## hexagonal Na3Sb [P63/mmc]
MACE-MPA-0 (machine-learned potential) results
remark: without LO-TO splitting
highest optical phonon frequency at Γ: 188 cm^-1

## ZrSi$_3$O$_8$ [#12]
GGA-PBE results
remark: without LO-TO splitting
highest optical phonon frequency at Γ: 849 cm^-1

## Mg$_3$Zn$_2$O$_5$ [#166]
rigid-ion Morse (force field) results
remark: without LO-TO splitting
highest optical phonon frequency at Γ: 722 cm^-1

## SiGe [#51]
LDA results
remark: without LO-TO splitting
highest optical phonon frequency at Γ: 491 cm^-1
experimental value: Si0.5Ge0.5 (diamond-type random alloy, Fd-3m): highest zone-centre phonon 490 cm⁻¹ (film, 300 K, Raman scattering)

## wurtzite CdTe [P63mc]
GGA-PBEsol results
remark: without LO-TO splitting
highest optical phonon frequency at Γ: 145 cm^-1
experimental value: CdTe (F-43m): highest zone-centre phonon 141 cm⁻¹ (Raman scattering)

## Ba$_2$TeO$_5$ [#15]
SevenNet-0 (machine-learned potential) results
remark: without LO-TO splitting
highest optical phonon frequency at Γ: 665 cm^-1

## MgIr2Si [Fm-3m]
PET-OMat-S (machine-learned potential) results
remark: without LO-TO splitting
highest optical phonon frequency at Γ: 367 cm^-1

## Cu$_2$SnPd [#187]
PET-OMat-S (machine-learned potential) results
remark: without LO-TO splitting
highest optical phonon frequency at Γ: 261 cm^-1

## LiMgAs [#62]
GGA-PBEsol results
remark: without LO-TO splitting
highest optical phonon frequency at Γ: 397 cm^-1

## PtSSe, sheet, strained +0.8% along both in-plane axes
SevenNet-0 (machine-learned potential) results
remark: without LO-TO splitting
highest optical phonon frequency at Γ: 264 cm^-1

## YLi$_2$B$_2$C [#139]
PET-OMat-S (machine-learned potential) results
remark: without LO-TO splitting
highest optical phonon frequency at Γ: 1373 cm^-1

## AgInTe$_2$ [#115]
PBE+D3(BJ) results
remark: without LO-TO splitting
highest optical phonon frequency at Γ: 172 cm^-1
experimental value: AgInTe2 (I-42d): highest zone-centre phonon 168 cm⁻¹ (far-infrared reflectivity)

## AgInBi$_2$ [#71]
PET-OMAD-S (machine-learned potential) results
remark: without LO-TO splitting
highest optical phonon frequency at Γ: 141 cm^-1

## HgCdSSe [#156]
Stillinger-Weber (force field) results
remark: without LO-TO splitting
highest optical phonon frequency at Γ: 344 cm^-1

## Y$_2$TiO$_5$ [#63]
MACE-MPA-0 (machine-learned potential) results
remark: without LO-TO splitting
highest optical phonon frequency at Γ: 721 cm^-1

## alpha-LiAlO$_2$
SevenNet-0 (machine-learned potential) results
remark: without LO-TO splitting
highest optical phonon frequency at Γ: 665 cm^-1

## Cd$_2$SbTaAs$_4$ [#25]
MACE-MPA-0 (machine-learned potential) results
remark: without LO-TO splitting
highest optical phonon frequency at Γ: 212 cm^-1

## Pt$_2$ZnAg [#123], biaxial ε$_∥$ = -2%, (001) plane
GGA-PBEsol results
remark: without LO-TO splitting
highest optical phonon frequency at Γ: 211 cm^-1

## Ba$_3$LaTaAl$_3$O$_{12}$ [#38]
MACE-MPA-0 (machine-learned potential) results
remark: without LO-TO splitting
highest optical phonon frequency at Γ: 735 cm^-1

## CsRbPdIBr5 [Imm2]
SevenNet-0 (machine-learned potential) results
remark: without LO-TO splitting
highest optical phonon frequency at Γ: 196 cm^-1

## TiTaSi$_2$ [#47], with the lattice vectors of TiVSi$_2$
GGA-PBE results
remark: without LO-TO splitting
highest optical phonon frequency at Γ: 429 cm^-1

## TiO$_2$ [#137], with the lattice vectors of HfO$_2$
GGA-PBEsol results
remark: without LO-TO splitting
highest optical phonon frequency at Γ: 577 cm^-1
experimental value: unstrained TiO2 (rutile, P42/mnm): highest zone-centre phonon 826 cm⁻¹ (single crystal, B2g mode)

## K$_2$PtC$_2$ [#164], [11$\bar{2}$0], [1$\bar{1}$00] shear strain component = +3.6%
GGA-PBE results
remark: without LO-TO splitting
highest optical phonon frequency at Γ: 1782 cm^-1
experimental value: unstrained K2PtC2 (P-3m1): highest zone-centre phonon 1840 cm⁻¹ (powder, Raman)

## WSiO$_4$ [#216]
GGA-PBEsol results
remark: without LO-TO splitting
highest optical phonon frequency at Γ: 1066 cm^-1